crystal  symmetry  system  functional  remark  result  lab value
UCuPO  P4/nmm  -  OFR2  -  DOS within ~0.2 eV of E<sub>F</sub> 0.888 states/eV per atom; spin polarisation in the vicinity of the Fermi level 92.01 %; maximum spin magnetic moment on a single atom 1.954 μ_B  ordered moment = 2.42 μB (for U, 2 K, neutron powder diffraction)
Ag4Cu5  -  (001) film, about 12 Å thick ({531} on the underlying cubic axes), with Al for the outermost Ag  DFT (r2SCAN)  -  DOS within ~0.2 eV of E<sub>F</sub> 0.330 states/eV per atom  -
NiRh2O4  I41/amd  S substituting for O, 1 in 16  PBEsol+DMFT  -  largest lasting magnetic moment of any d shell in the paramagnetic regime 1.922 μ_B; largest instantaneous d-electron local moment 1.956 μ_B  -
tetragonal GdFe<sub>2</sub>B<sub>2</sub>  I4/mmm  (101) face, 10.0 Å thick  hybrid DFT (HSE06)  doubtful  work function φ 4.77 eV  -
monoclinic GeSi<sub>6</sub>C<sub>6</sub>Sn  Cm  neutral point defect V<sub>C</sub> (site 4 of 6), 28-site supercell  DFT-PBEsol  -  DOS within ~0.4 eV of E<sub>F</sub> 0.131 states/eV per atom  -
trigonal Na<sub>2</sub>ReI<sub>6</sub>  P-31m  -  DFT (LDA)  not the ground state; doubtful  directionally averaged hole effective mass (harmonic mean) 1.286 m₀  -
monoclinic SrAgBiSe<sub>3</sub>  P2<sub>1</sub>/m  -  r2SCAN+D3(BJ)  -  computed smallest direct gap 1.287 eV  -
tetragonal TiCo<sub>2</sub>Al<sub>2</sub>  I4/mmm  point defect Hf<sub>Ti</sub>, 1-in-5 replacement  WC  doubtful: the average over energy may be far from the value at the Fermi level itself, and can even change the other way  DOS within ~0.4 eV of E<sub>F</sub> 0.937 states/eV per atom; spin polarisation in the vicinity of the Fermi level -30.89 %  -
monoclinic LaZnAl  C2/m  (110) face, 7.9 Å thick  DFT (r2SCAN)  -  surface energy 1.37 J m⁻²  -
MgSiO<sub>3</sub> post-perovskite  -  point defect Rh<sub>Mg</sub>, 1-in-12 replacement  DFT (r2SCAN)  -  total spin magnetic moment of the cell 1 μ_B; maximum spin magnetic moment on a single atom 0.706 μ_B  -
monoclinic CoPS  P2<sub>1</sub>/c  (100) face, 10.7 Å thick  DFT (LDA)  -  VBM depth below vacuum 5.22 eV  -
trigonal Hf<sub>2</sub>PtS<sub>4</sub>Se<sub>2</sub>  P3m1  -  BEEF-vdW  -  elastic stiffness constant C<sub>13</sub> 5.80 GPa; elastic stiffness constant C<sub>33</sub> 17.46 GPa; elastic stiffness constant C<sub>44</sub> 3.85 GPa; polycrystalline Poisson's ratio ν (Hill average) 0.239  -
tetragonal Co<sub>4</sub>Pt<sub>5</sub>Ni  P4/mmm  (110) face, 7.5 Å thick  DFT (r2SCAN)  -  DOS within ~0.2 eV of E<sub>F</sub> 0.949 states/eV per atom; spin polarisation in the vicinity of the Fermi level -55.30 %; maximum spin magnetic moment on a single atom 2.276 μ_B  -
UNCl  P4/nmm  (100) surface, 3.8 Å film  hybrid DFT (HSE06)  -  magnetization M 0.67 μB/atom  -
trigonal Hf<sub>3</sub>Zr<sub>2</sub>Se<sub>6</sub>Te<sub>4</sub>  P3m1  point defect Ta<sub>Zr</sub> (site 1 of 2), 1-in-6 replacement  DFT-PBEsol  -  DOS within ~0.4 eV of E<sub>F</sub> 0.274 states/eV per atom  -
orthorhombic Nb<sub>4</sub>Mn<sub>3</sub>Fe  Pmmm  -  vdW-DF  -  DOS within ~0.4 eV of E<sub>F</sub> 0.686 states/eV per atom; spin polarisation in the vicinity of the Fermi level 25.95 %; maximum spin magnetic moment on a single atom 1.171 μ_B  -
tetragonal Zr<sub>4</sub>ZnSb  P4/mcc  -  SG4  -  DOS within ~0.4 eV of E<sub>F</sub> 0.929 states/eV per atom  -
orthorhombic BaSr<sub>2</sub>FeO<sub>5</sub>  Immm  (010) face, 8.8 Å thick  SevenNet-l3i5 (machine-learned potential)  -  surface energy 1.27 J m⁻²  -
orthorhombic Rb<sub>2</sub>PdP<sub>2</sub>  Cmcm  neutral point defect P<sub>Pd</sub>, 30-atom host supercell, chemical potentials taken from the elemental phases  DFT (r2SCAN)  -  ΔE<sub>f</sub> 2.15 eV  -
Sr2Cu4AlGe3  P-4m2  neutral Cu vacancy (site 2 of 3), 30-atom cell, from the pure elements  DFT (r2SCAN)  -  ΔE<sub>f</sub> 1.09 eV  -
orthorhombic In<sub>4</sub>AlP<sub>2</sub>Sb<sub>3</sub>  Imm2  -  MACE-MPA-0 (machine-learned potential)  -  mean atomic volume 30.5 Å^3/atom  -
Ba2N  R-3m  (11-20) surface, 5.9 Å film  DFT-PBEsol  -  work function φ 2.13 eV  -
monoclinic SrZrO<sub>3</sub>  C2/c  (010) face, 10.0 Å thick  HSE12  doubtful: it includes the strain energy of another functional's geometry  surface energy 1.18 J m⁻²  -
cubic Ir<sub>3</sub>Rh  Pm-3m  (111) face, 4.4 Å thick  MS1  -  computed electronic band gap 0.00 eV  -
WSnS<sub>2</sub>Se<sub>2</sub>  -  nanosheet  BEEF-vdW  doubtful  work function φ 5.96 eV  -
LaInAl  P31m  Ge substituting for In, 1 in 9  DFT (r2SCAN)  -  energy of substitution 0.22 eV  -
monoclinic Co<sub>2</sub>Ni<sub>3</sub>Cu<sub>2</sub>  Cm  -  PET-OMat-S (machine-learned potential)  -  G<sub>VRH</sub> 79.44 GPa; Young's modulus (Voigt–Reuss–Hill average) 208.1 GPa; ω<sub>max</sub>(Γ) of the simulation cell 271.1 1/cm; ΔE<sub>mix</sub> vs. C2/m Co<sub>5</sub>Cu<sub>2</sub> and C2/m Ni<sub>5</sub>Cu<sub>2</sub> -4.893 meV per atom; polycrystalline Poisson's ratio ν (Hill average) 0.310; longitudinal sound speed in the polycrystalline material 5.651 km/s  -
tetragonal MnGaGe  I4/mmm  (001) face, 11.5 Å thick  HSE12s  doubtful  spin polarisation in the vicinity of the Fermi level -29.90 %  -
ScIrGa2  Cmcm  (110) surface, 11.5 Å film  rev-vdW-DF2  -  DOS within ~0.2 eV of E<sub>F</sub> 0.510 states/eV per atom  -
hexagonal CaPd<sub>3</sub>Au<sub>2</sub>  P6/mmm  point defect Cd<sub>Ca</sub>, 1-in-6 replacement  DFT (r2SCAN)  -  unit-cell parameter a 5.375 angstrom; c-axis length 4.533 angstrom; average distance from the impurity site to the 18 nearest atoms 3.497 angstrom; ΔV/V (per-atom volumes) -0.217 %  -
AgCu3  P4/nmm  (100) surface, 8.2 Å film  DFT-PBEsol  -  DOS within ~0.2 eV of E<sub>F</sub> 0.331 states/eV per atom  -
rhombohedral In<sub>4</sub>AlN<sub>3</sub>P<sub>2</sub>  R3m  (11-20) face, 7.3 Å thick  HISS+SOC  doubtful: this k-mesh is coarse for a metal  electron affinity (EA) 4.06 eV  -